[DFT-r2SCAN] tetragonal intermetallic Zr5Cd in P4/mmm: volume = 22.8 Å³ per atom
[AM05] Ag3BiSe4 in C2/m: volume = 22.5 Å³ per atom
[DFT-PBEsol] hexagonal VP (vanadium phosphide) in P-6m2: volume = 12.9 Å³ per atom [observed: VP (P63/mmc): volume = 13.62 Å³/atom (diffraction)]
[DFT-HSE06] tetragonal Al4Ge (aluminum germanide) in I4/m: volume = 16.7 Å³ per atom